Computed values

Crystal  Symmetry  Case  Method  Result  experiment
caesium dichlorobromide  No. 194  +3% (0001) biaxial strain  HSE06 hybrid DFT  computed smallest direct gap 4.042 eV  -
CdZn₃S₂Se₂  No. 25  -  DFT (PBEsol)  isotropic aggregate VS 2.294 km/s; Debye characteristic temperature from elastic data 273.0 K  -
In₃AlP₃As  No. 25  -  r2SCAN meta-GGA  computed smallest direct gap 1.273 eV  -
VPtGa  No. 63  uniaxially strained by -1.5% along [010]  HSE06 hybrid DFT  density of states within about 0.4 eV of the Fermi energy 0.287 states/eV per atom; largest on-site spin moment 2.227 μB; energy relative to the unstrained structure 2.347 meV/atom; uniaxial stress (tension positive) -3.450 GPa  -
Zr₂Fe₂GeSb  No. 122  spin-polarized, FM  DFT-LDA  density of states within about 0.4 eV of the Fermi energy 1.417 states/eV per atom; spin polarization near EF -51.87 %; largest on-site spin moment 1.203 μB  -
rubidium indium molybdate  No. 164  -  RS-DDH  computed VBM–CBM gap 7.4 eV  -
wolframite-type nickel(II) tungstate  -  under 4 GPa  DFT (PBEsol)  largest on-site spin moment 1.492 μB  NiWO4 (P2/c): ordered moment = 2.25 μB (for Ni, by neutron diffraction, on a single crystal)
LaAg₆Si₂  No. 123  -  HSE06 hybrid DFT  atomic volume 19 Å^3/atom  -
CaLaCuAsP  No. 8  -  DFT (PBEsol)  formation energy from the elements -1.0 eV per atom  -
Mg₄Be₃S₆Se  No. 160  -  HSE06 hybrid DFT  computed VBM–CBM gap 3.2 eV  -
AuRhO2  P63/mmc  -  DFT-LDA  hole effective mass mh* harmonically averaged over directions 3.811 m0  -
Ta₂Co₃NiSi₄  No. 115  in the unit cell of Hf₂Co₃NiSi₄  PBEsol+SOC  total magnetic moment per atom 0.1 Bohr magnetons per atom  -